DFT results

hcp Y (P63/mmc)
functional: DFT (PBEsol)
average volume per atom: 31.4 Å3/atom
measured: volume = 33.18 Å³/atom (diffraction)

orthorhombic Fe₃AlB₄ (Pmmm, no. 47)
functional: DFT (PBEsol)
E_form: -0.34 eV per atom

monoclinic Ba₃Sr₃Pb₂SbGe₃ (C2, no. 5)
functional: optB86b-vdW
remark: doubtful: it includes the strain energy of another functional's geometry
E_form: -0.66 eV per atom

YSc2Pb4 (Immm)
functional: HSE06 hybrid DFT
min. optical phonon freq. at Γ (imag. as negative): -30.16 cm-1

monoclinic PtRuNiSi₃ (Pm, no. 6)
functional: rev-vdW-DF2
density of states N(E) averaged over approximately E_F ± 0.4 eV: 0.300 states/eV per atom

tetragonal ordered Cd₀.₆Mg₀.₄S₀.₆Te₀.₄ (I4̄m2, no. 119)
functional: DFT (PBEsol)
modulus of rigidity (Hill average): 14.91 GPa
Hill-averaged Young's modulus: 40.67 GPa
elastic stiffness c11: 78.10 GPa
elastic stiffness c12: 31.61 GPa
elastic stiffness c13: 43.80 GPa

orthorhombic calcium pentafluoroaluminate (CaAlF₅) (Immm, no. 71), with the lattice vectors of CaCoF₅
functional: CAM-B3LYP
calculated band gap: 12.06 eV

tetragonal Ni₈Zn (I4/mmm, no. 139)
functional: SOGGA
density of states N(E) averaged over approximately E_F ± 0.2 eV: 1.569 states/eV per atom
spin polarisation in the vicinity of the Fermi level: -69.62 %
highest spin magnetic moment among all atomic sites: 0.495 Bohr magnetons